DFT results

With r2SCAN+D3(BJ), we obtain for C14H12Cl6Si2 in P-1, #2 (+0.5% biaxial strain in the (001) plane) a theoretical bandgap of 4.43 eV. With DFT-PBEsol, we obtain for kesterite Cu2ZnGeS4 in I-4 a theoretical bandgap of 0.60 eV. Experiment gives Cu2ZnGeS4 (I-4) a band gap of 2.07 eV (300 K, optical transmission). Calculations on Cr2RhPt in Cmmm (on the lattice of V2RhPt) with PBEsol+DMFT yield a theoretical bandgap of 0.00 eV. Calculations on Ti4InAs3 in P63/mmc, #194 with rSCAN yield a theoretical bandgap of 0.00 eV. Calculations on Sc2InGaN4 in Ima2 (at 2.5 GPa) with DFT-r2SCAN yield a theoretical bandgap of 2.28 eV. With HSEsol, we obtain for Ac2O3 in P-3m1 (-3% biaxial strain in the (0001) plane) a theoretical bandgap of 4.72 eV. Calculations on TaGe in P63/mmc, #194 with MVS yield a theoretical bandgap of 0.00 eV. Calculations on Ba2CuSi2O7 in P-421m, #113 (at 6 GPa) with r2SCAN0 yield a theoretical bandgap of 5.24 eV. Calculations on C20H16 in P-1, #2 (at 3 GPa) with r2SCAN+D3(BJ) (remark: doubtful: the cell isn't fully relaxed) yield a theoretical bandgap of 2.87 eV. Calculations on Ga4As3P in P-43m with DFT-HSE06 yield a theoretical bandgap of 1.65 eV. Experiment gives Ga4As3P (alloy, F-43m) a band gap of 1.72 eV (film, photoluminescence). Calculations on ordered AgZnAl0.5Ga0.5Se3 in P1, #1 (-4.5% uniaxial strain along [010]) with DFT-HSE06 yield a theoretical bandgap of 1.31 eV. Calculations on Fe5CoRh2 in I4/mmm (-2.25% biaxial strain in the (001) plane) with HISS yield a theoretical bandgap of 0.00 eV. Calculations on LiCdPS4 in I-4 with DFT-HSE06 yield a theoretical bandgap of 4.10 eV. With GW (G0W0 from r2SCAN), we obtain for cyanogen in Pbca, #61 (+2% biaxial strain in the (001) plane) a theoretical bandgap of 9.19 eV. With DFT-HSE06, we obtain for AlB2N2Sb in P3m1, #156 (on the lattice of AlB2N2As) a theoretical bandgap of 0.00 eV. With DFT-HSE06, we obtain for Sc6AsN5 in P31m, #157 a theoretical bandgap of 2.76 eV. Calculations on Sn4HgSe2Te3 in R3m, #160 with AM05 yield a theoretical bandgap of 0.00 eV. Calculations on ordered Mg0.4Hg0.6Se0.2S0.2Te0.6 in C2221, #20 (on the lattice of Mg2Cd3SeSTe3) with TPSSh yield a theoretical bandgap of 0.94 eV. Calculations on molybdenum dioxide in Pa-3, #205 with BLYP yield a theoretical bandgap of 0.00 eV. Calculations on MgIn2AlSn2 in Ibam, #72 with DFT (LDA) yield a theoretical bandgap of 0.00 eV. Calculations on Ca3IrO6 in Fm-3m, #225 with DFT-HSE06 (remark: doubtful) yield a theoretical bandgap of 1.30 eV. Calculations on FeMnSe3 in Cmc21 with DFT-HSE06 yield a theoretical bandgap of 0.00 eV. Calculations on YIrGe2 in Cmcm (at 6 GPa) with r2SCAN+SOC yield a theoretical bandgap of 0.00 eV. With r2SCAN+SOC, we obtain for Ag7Al in Fmmm, #69 (+1.5% shear strain between [010] and [100]) a theoretical bandgap of 0.00 eV.